face-centered cubic silver | GFN1-xTB (tight binding) | shear modulus (VRH average) 21.12 GPa | Young's modulus (Voigt–Reuss–Hill average) 59.65 GPa | elastic constant C11 131.0 GPa | elastic constant C12 104.4 GPa | elastic constant C44 28.79 GPa | Poisson's ratio (Hill) 0.412 [experiment: shear modulus = 30.3 GPa (fcc), Young's modulus = 80 GPa (fcc), C11 = 124 GPa (single crystal, 300 K), C12 = 89.4 GPa (single crystal), C44 = 44.8 GPa (single crystal, 293 K, ultrasonic), Poisson's ratio = 0.367 (fcc)]
Li7TaO6 [R3, No. 146] | PET-OMAD-S (machine-learned potential) | shear modulus (VRH average) 63.24 GPa | Young's modulus (Voigt–Reuss–Hill average) 155.8 GPa | elastic constant C11 167.7 GPa | elastic constant C12 52.95 GPa | elastic constant C13 62.40 GPa | elastic constant C33 180.3 GPa
B2 TiRu | SevenNet-l3i5 (machine-learned potential) | shear modulus (VRH average) 67.48 GPa | Young's modulus (Voigt–Reuss–Hill average) 185.1 GPa | elastic constant C11 352.9 GPa | elastic constant C12 184.4 GPa | elastic constant C44 58.15 GPa | Poisson's ratio (Hill) 0.372
CsLiTa2O6 [Fm-3m] | PBE | shear modulus (VRH average) 115.5 GPa | Young's modulus (Voigt–Reuss–Hill average) 287.0 GPa
CdO (cadmium oxide) [F-43m, No. 216] | PBEsol+D3 | shear modulus (VRH average) 15.81 GPa | Young's modulus (Voigt–Reuss–Hill average) 45.29 GPa | elastic constant C44 28.15 GPa
Al4HfC4 [P-3m1, No. 164] | SevenNet-l3i5 (machine-learned potential) | shear modulus (VRH average) 118.5 GPa | Young's modulus (Voigt–Reuss–Hill average) 290.1 GPa | elastic constant C11 349.8 GPa | elastic constant C12 122.7 GPa | elastic constant C13 72.54 GPa | elastic constant C33 345.3 GPa
Zn2GeSnO6 [R3, No. 146] | rigid-ion Morse (force field) | shear modulus (VRH average) 71.84 GPa | Young's modulus (Voigt–Reuss–Hill average) 188.2 GPa | elastic constant C11 332.6 GPa | elastic constant C12 131.2 GPa | elastic constant C13 80.51 GPa | elastic constant C33 259.1 GPa
ZrCoSi2 [Pmn2_1, No. 31] | PET-OMat-S (machine-learned potential) | shear modulus (VRH average) 67.82 GPa | Young's modulus (Voigt–Reuss–Hill average) 177.8 GPa | Poisson's ratio (Hill) 0.311 | longitudinal sound velocity vl (polycrystalline) 6.415 km s⁻¹ | vt (polycrystal) 3.362 km s⁻¹ | Debye temperature from elastic constants 461.5 K
C (carbon) [Fd-3m, No. 227] | r2SCAN | shear modulus (VRH average) 548.6 GPa | Young's modulus (Voigt–Reuss–Hill average) 1174 GPa | elastic constant C11 1115 GPa | elastic constant C12 126.1 GPa | elastic constant C44 588.0 GPa [experiment: shear modulus = 535 GPa (diamond), Young's modulus = 1141 GPa (diamond, indenter tip), C11 = 1076 GPa (diamond, single crystal, 298 K, adiabatic), C12 = 124.8 GPa (diamond, single crystal, isotopically pure 12C, Brillouin scattering), C44 = 576 GPa (cubic, single crystal)]
cubic copper(I) selenide | LDA | shear modulus (VRH average) 2.29 GPa | Young's modulus (Voigt–Reuss–Hill average) 6.83 GPa | elastic constant C11 110.8 GPa | elastic constant C12 109.3 GPa | elastic constant C44 4.56 GPa | Poisson's ratio (Hill) 0.490
zinc-blende boron nitride | PBEsol | shear modulus (VRH average) 389.7 GPa | Young's modulus (Voigt–Reuss–Hill average) 875.2 GPa | elastic constant C11 792.8 GPa | elastic constant C12 183.9 GPa | elastic constant C44 459.6 GPa [experiment: shear modulus = 409 GPa (cubic, isotropic average), Young's modulus = 846 GPa (cubic, 298 K), C11 = 820 GPa (cubic, 298 K), C12 = 190 GPa (cubic (c-BN)), C44 = 480 GPa (cubic)]
Sn3Ge2C9 [R3m, No. 160] | PET-OMat-S (machine-learned potential) | shear modulus (VRH average) 40.76 GPa | Young's modulus (Voigt–Reuss–Hill average) 109.1 GPa | elastic constant C11 243.3 GPa | elastic constant C12 102.2 GPa | elastic constant C13 36.59 GPa | elastic constant C33 195.6 GPa
AuBi2 [Fm-3m, No. 225] | SevenNet-0 (machine-learned potential) | shear modulus (VRH average) 9.54 GPa | Young's modulus (Voigt–Reuss–Hill average) 27.30 GPa | elastic constant C11 83.32 GPa | elastic constant C12 57.87 GPa | elastic constant C44 7.85 GPa | Poisson's ratio (Hill) 0.431
Co4N [Pm-3m] | SevenNet-l3i5 (machine-learned potential) | shear modulus (VRH average) 46.46 GPa | Young's modulus (Voigt–Reuss–Hill average) 129.6 GPa | elastic constant C11 268.6 GPa | elastic constant C12 171.7 GPa | elastic constant C44 45.20 GPa
GeSi2 [Imma, No. 74] | PET-MAD-S 1.6 (machine-learned potential) | shear modulus (VRH average) 50.99 GPa | Young's modulus (Voigt–Reuss–Hill average) 126.4 GPa
BaHgO2 [R-3m, No. 166] | r2SCAN | shear modulus (VRH average) 10.71 GPa | Young's modulus (Voigt–Reuss–Hill average) 30.07 GPa | elastic constant C11 63.05 GPa | elastic constant C12 31.40 GPa | elastic constant C13 45.00 GPa
cubic calcium titanate | r2SCAN | shear modulus (VRH average) 116.5 GPa | Young's modulus (Voigt–Reuss–Hill average) 291.3 GPa | elastic constant C11 372.1 GPa | elastic constant C12 106.0 GPa | elastic constant C44 106.5 GPa [experiment: CaTiO3 (Pnma): shear modulus = 105.5 GPa (polycrystal, pulse-echo ultrasonics)]
Na2TaNbO6 [P4/mmm, No. 123] | PBEsol | shear modulus (VRH average) 112.5 GPa | Young's modulus (Voigt–Reuss–Hill average) 284.4 GPa | elastic constant C11 455.8 GPa | elastic constant C12 73.49 GPa | elastic constant C13 73.46 GPa
Zn4SeTe3 [P3m1, No. 156] | PET-OMAD-S (machine-learned potential) | shear modulus (VRH average) 24.01 GPa | Young's modulus (Voigt–Reuss–Hill average) 62.19 GPa | elastic constant C11 84.29 GPa | elastic constant C12 37.63 GPa | elastic constant C13 27.31 GPa | elastic constant C33 102.2 GPa
Zn2PCl [P3m1, No. 156] | PET-OMat-S (machine-learned potential) | shear modulus (VRH average) 7.38 GPa | Young's modulus (Voigt–Reuss–Hill average) 20.01 GPa | elastic constant C11 76.36 GPa | elastic constant C12 52.91 GPa | elastic constant C13 5.57 GPa | elastic constant C33 14.75 GPa
NaPt2S3 [R-3m, No. 166] | PET-OMAD-S (machine-learned potential) | shear modulus (VRH average) 16.66 GPa | Young's modulus (Voigt–Reuss–Hill average) 43.33 GPa | elastic constant C11 92.85 GPa | elastic constant C12 33.35 GPa | elastic constant C13 19.60 GPa | elastic constant C33 36.41 GPa
LiFeHfO4 [I-4m2] | SevenNet-0 (machine-learned potential) | shear modulus (VRH average) 55.78 GPa | Young's modulus (Voigt–Reuss–Hill average) 146.7 GPa | largest normal-mode wavenumber at the simulation cell's Brillouin-zone center 760.4 cm⁻¹ | Poisson's ratio (Hill) 0.315 | longitudinal sound velocity vl (polycrystalline) 5.780 km s⁻¹ | vt (polycrystal) 3.002 km s⁻¹
HfC [P63/mmc] | MACE-MPA-0 (machine-learned potential) | shear modulus (VRH average) 74.56 GPa | Young's modulus (Voigt–Reuss–Hill average) 199.8 GPa | ΔE relative to the B1 phase 330.8 meV atom⁻¹ [experiment: HfC (B1 NaCl, Fm-3m): shear modulus = 193 GPa; HfC (Fm-3m): Young's modulus = 464 GPa]
W3MoSi8 [P2/m, No. 10] | PET-OMAD-S (machine-learned potential) | shear modulus (VRH average) 166.6 GPa | Young's modulus (Voigt–Reuss–Hill average) 396.2 GPa
NiO (nickel(II) oxide) [R-3m, No. 166] | PBEsol | shear modulus (VRH average) 77.28 GPa | Young's modulus (Voigt–Reuss–Hill average) 207.9 GPa | elastic constant C11 324.6 GPa | elastic constant C12 165.7 GPa | elastic constant C13 186.3 GPa | elastic constant C33 288.5 GPa [experiment: shear modulus = 89.5 GPa (trigonal, single crystal, 300 K, Hill average from single-crystal constants, ultrasonic pulse), Young's modulus = 231.9 GPa (single crystal, 298 K, Voigt-Reuss-Hill average of measured pseudocubic elastic constants)]
MgZnO2 [Pmc21] | LDA | shear modulus (VRH average) 40.35 GPa | Young's modulus (Voigt–Reuss–Hill average) 110.5 GPa
YSc4N5 [C2/m, No. 12] | PBEsol | shear modulus (VRH average) 151.9 GPa | Young's modulus (Voigt–Reuss–Hill average) 363.5 GPa | Poisson's ratio (Hill) 0.197 | longitudinal sound velocity vl (polycrystalline) 9.181 km s⁻¹ | vt (polycrystal) 5.643 km s⁻¹ | Debye temperature from elastic constants 814.5 K
Lu2CoAl8 [P4/mmm, No. 123] | PET-OMat-S (machine-learned potential) | shear modulus (VRH average) 66.50 GPa | Young's modulus (Voigt–Reuss–Hill average) 159.4 GPa | elastic constant C11 180.1 GPa | elastic constant C12 40.84 GPa | elastic constant C13 42.43 GPa | elastic constant C33 181.5 GPa
thortveitite-type cadmium pyroarsenate | PET-MAD-S 1.6 (machine-learned potential) | shear modulus (VRH average) 37.62 GPa | Young's modulus (Voigt–Reuss–Hill average) 100.7 GPa | Poisson's ratio (Hill) 0.339 | longitudinal sound velocity vl (polycrystalline) 5.371 km s⁻¹ | vt (polycrystal) 2.651 km s⁻¹ | Debye temperature from elastic constants 370.1 K
Ta6CN2 [P-31m, No. 162], ordered P-31m structure with 33% unlike-atom pairs | PET-OMat-S (machine-learned potential) | shear modulus (VRH average) 123.4 GPa | Young's modulus (Voigt–Reuss–Hill average) 322.6 GPa | largest normal-mode wavenumber at the simulation cell's Brillouin-zone center 664.9 cm⁻¹ | relative energy vs. P312 ordering 11.19 meV atom⁻¹ | Poisson's ratio (Hill) 0.307 | longitudinal sound velocity vl (polycrystalline) 5.396 km s⁻¹
In3P2As [I-4m2, No. 119] | PBEsol | shear modulus (VRH average) 30.35 GPa | Young's modulus (Voigt–Reuss–Hill average) 78.40 GPa | elastic constant C11 110.1 GPa | elastic constant C12 28.69 GPa | elastic constant C13 49.59 GPa
Cs2CuBiF6 [P4/mmm, No. 123] | PET-MAD-S 1.6 (machine-learned potential) | shear modulus (VRH average) 20.70 GPa | Young's modulus (Voigt–Reuss–Hill average) 52.17 GPa | elastic constant C11 116.4 GPa | elastic constant C12 30.82 GPa | elastic constant C13 21.81 GPa | elastic constant C33 27.50 GPa